Experiment gives CuS2Sc (P3m1) a volume of 18.40 Å³/atom (diffraction). With PBEsol, we obtain for CuS2Sc in R3m a volume of 18 Å³/atom.
With PET-MAD-S 1.6 (machine-learned potential), we obtain for MgO2Zn in P6_3mc (at 9 GPa) a volume of 11 Å³/atom.
Calculations on barium hexafluoronickelate(IV) in R-3m with PET-OMAD-S (machine-learned potential) yield a volume of 13 Å³/atom.
Experimentally, HgO (Imm2) has a volume of 16.13 Å³/atom (diffraction). Calculations on rock-salt HgO in Fm-3m with PBEsol yield a volume of 14 Å³/atom.
Calculations on As4PdSr3 in Immm (+2.4% biaxial strain in the (001) plane) with HSE06 yield a volume of 28 Å³/atom.
Calculations on Ca3S4Sn in P4/mmm (at 6 GPa) with LDA yield a volume of 20 Å³/atom.
With r²SCAN-L, we obtain for ZrGaAl2 in I4/mmm a volume of 17 Å³/atom.
With HISS+SOC, we obtain for Co3RhRu2Ta2 in C2/m a volume of 13 Å³/atom.
With HSE06, we obtain for GaSc3Zn2 in P-3m1 a volume of 19 Å³/atom.
Calculations on Al2HfTiZn4 in P-6m2 with BEEF-vdW yield a volume of 17 Å³/atom.
Calculations on osmium tetraphosphide in C222_1 with TPSS yield a volume of 16 Å³/atom.
With TM, we obtain for Ta3P5 in Cmcm (+3% biaxial strain in the (010) plane) (remark: doubtful: this method may have relaxed the cell to another structure than the given one) a volume of 17 Å³/atom.